First-principles data

r2SCAN gives Mn₃Pt [P6₃/mmc] a calculated band gap with spin-orbit coupling of 0.00 eV. As measured, Mn3Pt (cubic L1_2, Pm-3m) has a band gap of 0 eV (metallic, no gap).
HSE06 gives Rb₃Ta(O₂)₄ [I4̄2m] a calculated band gap of 5.45 eV.